First-principles data

As measured, unstrained HfSe2 (CdI2 type, P-3m1) has a static permittivity of 38.2 (in the basal plane, 298 K, infrared reflectance). Calculations on hafnium diselenide (HfSe2) [P21/c, monoclinic] ((100)-plane biaxial strain: +1%) with r2SCAN (remark: doubtful) yield a static dielectric constant of 23.

Calculations on Mo2SSe3 [P3m1, trigonal] ((0001)-plane biaxial strain: +1.5%) with PBE+D3(BJ) (remark: doubtful) yield a static dielectric constant of 15.

With PBE, we obtain for LiF2H [R-3m, rhombohedral] a static dielectric constant of 9.

With PBE, we obtain for ZnMgSe2 [P3m1, trigonal] a static dielectric constant of 9.

Measurements on unstrained GeO2 (P42/mnm) find a static permittivity of 14.5 (single crystal, in the basal plane, infrared reflectance). With PBEsol, we obtain for alpha-quartz GeO2 [P3221] (+1.5% uniaxial strain along [1-100]) a static dielectric constant of 6.

Calculations on InGa2P3 [I-4m2] (-2.4% uniaxial strain along [100]) with PBEsol (remark: doubtful) yield a static dielectric constant of 13.

Calculations on cubic potassium hexafluorosilicate (uniaxial [111] strain of -1.5%) with PBEsol yield a static dielectric constant of 6.

With PBEsol, we obtain for AlInN2 [P3m1, trigonal] ((11-20) in-plane biaxial strain of +2%, no out-of-plane cell relaxation) (remark: doubtful) a static dielectric constant of 12.